Simulation summary

At the DFT-r2SCAN level, chalcopyrite silver aluminum sulfide (+1.2% equibiaxial strain in (110)) shows an a-axis lattice constant of 5.725 Å, a lattice parameter c of 10.46 Å, a mass per unit volume of 3.854 g cm⁻³, an average nearest-neighbor distance of 2.338 Å, a d_min(Ag–first shell) of 2.569 Å and a distance from Ag to its farthest first-shell neighbor of 2.581 Å. Experimentally, unstrained AgAlS2 (I-42d) has a = 5.695, c = 10.26 Å. Experimentally, unstrained AgAlS2 (chalcopyrite, I-42d) has a density of 3.94 g/cm³.
According to PET-OMat-S (machine-learned potential), Sr3AsBr3 (#221) has an average volume per atom of 35.6 A^3/atom.